Computed values

formula, space group, case, theory, result, measured
CaCuP, F-43m, -, r²SCAN, mass per unit volume 3.73 g/cc; E_compound − E_competing phases 349 meV per atom; cohesion energy 3.77 eV per atom, -
Ge4P3H7, "R3, No. 146", -, r²SCAN, E_f 0.05 eV per atom, -
S2Br2, "Aea2, No. 41", -, r2SCAN+rVV10, E_f -0.03 eV per atom, -
C15 HfW2, -, -, r2SCAN+rVV10, net magnetic moment μ 0.00 μB/atom, -
Cu5Ti2I13, "P1, No. 1", -, r2SCAN+rVV10, average volume per atom 30.9 Å3/atom, -
K2Cu2SnSe4, "Ibam, No. 72", -, GGA-PBE, net magnetic moment μ 0.00 μB/atom, -
Ti6IrSb, "Pm-3, No. 200", -, GGA-PBE, bulk modulus K 138 GPa, -
CsLiCl2, P-4m2, -, r2SCAN+rVV10, net magnetic moment μ 0.00 μB/atom, -
CrIrSi, "Pnma, No. 62", -, r²SCAN, maximum on-site magnetic moment 3.09 μB; spontaneous magnetization 0.00 T; Fermi-level spin polarization magnitude 0.0 %; energy change from FM to the most stable non-FM ordering -217 meV per magnetic atom, -
Li4NiSbO6, "C2, No. 5", -, r2SCAN+U, mass per unit volume 4.67 g/cc; E_compound − E_competing phases 0 meV per atom, -
Ba2FeSnO6, P4/mmm, "double counting: fixed, kelvin: 600", PBEsol+DMFT at 600 K with a fixed double counting, "spectral weight on magnetic ions normalised to the total at the poorer edge of the DMFT energy gap, assigned 0 if there is no gap or a broad band sets it 0.0 %", -
KLiMg2Bi2, "P4/nmm, No. 129", -, HSEsol, theoretical smallest direct gap 1.18 eV; mass per unit volume 4.88 g/cc, -
elpasolite Cs2NaBiF6, "Fm-3m, No. 225", -, HSE, average volume per atom 19.8 Å3/atom, volume 19.40 Å³/atom (diffraction)
K3Ag2CrTe3, "P4/nmm, No. 129", -, r²SCAN, E_f -0.71 eV per atom, -
KNaSc2Te4, "R-3m, No. 166", -, DD-r2SCANH with spin-orbit coupling, offset of the lowest direct gap above the band gap computed with DD-r²SCANH 0.61 eV, -
Li2Fe2NbO6, "P1, No. 1", -, r2SCAN+U, E_f -2.23 eV per atom, -